Calculated properties

1. tetragonal ordered Hf0.5Zr0.5Se2 (I-4m2): HSE06 (remark: doubtful: the step to a band edge, which was taken from another method's bands, may not hold here) calculated smallest direct gap 0.666 eV
2. (0001) rhombohedral YOF surface, 12.5 Å film: PBEsol calculated smallest direct gap 4.697 eV [experiment: bulk YOF (R-3m): band gap 7.2 eV (powder)]